crystal  symmetry  case  experimental value  method  result
MgZnSSe  P2/m, monoclinic  at 3 GPa  -  r2SCAN  density of states within about 0.2 eV of the Fermi level 0.121 states/eV per atom
Sc-Co-Ga compound ScCo2Ga4  R-3m, rhombohedral  on the lattice of ScIr2Ga4  -  MACE-MPA-0 (machine-learned potential)  elastic constant C44 32.72 GPa; Poisson's ratio (Hill average) 0.269; longitudinal speed of sound in a polycrystal 4.107 km/s; transverse speed of sound in a polycrystal 2.309 km/s; elastic Debye temperature 300.5 K
silver indium bismuth antimonide Ag6In2BiSb  P-6m2, hexagonal  -  -  vdW-DF  density of states within about 0.2 eV of the Fermi level 0.385 states/eV per atom
Ta-Co-Fe compound Ta4CoFe3  P4/mmm, tetragonal  -  -  HSE06  density of states within about 0.2 eV of the Fermi level 0.507 states/eV per atom; spin polarisation near the Fermi level 71.61 %; largest spin moment on one atom 2.349 μB
C6H8B2Te4  P-1, triclinic  -  -  rVV10  hole mass (harmonic mean over directions) 1.113 m_e; shear modulus (Hill average) 4.67 GPa; Young's modulus (Hill average) 12.32 GPa; Poisson's ratio (Hill average) 0.321
Co-Ag-In-Bi compound CoAgInBi  Pmn21, orthorhombic  -  -  PET-OMat-S (machine-learned potential)  bulk modulus 65 GPa
AlSbSe  P21/m, monoclinic  -  -  rev-vdW-DF2  mean electron mass 0.62 m_e
barium iron iridium oxide BaFeIrO6  P312, trigonal  at 1.5 GPa  -  PBEsol+SOC  largest spin moment on one atom 1.578 μB; largest orbital moment on one atom, in size 0.061 μB
beta-InSe  -  +1% uniaxial strain along [0001]  unstrained InSe (P63/mmc): band gap = 1.34 eV (12 K, photoluminescence)  GW (G0W0 from HSE06)  calculated smallest direct gap 1.640 eV
In3Ga4P3Sb4  R3m, rhombohedral  at 4 GPa  -  SevenNet-0+D3(BJ) (machine-learned potential)  volume 25.3 Å³/atom
iron rhodium gold phosphide Fe2Rh3Au2P  Pbam, orthorhombic  -  -  PBE  energy of formation -0.03 eV/atom
Pb2Se3  R-3c  -  -  LDA  density of states within about 0.2 eV of the Fermi level 0.872 states/eV per atom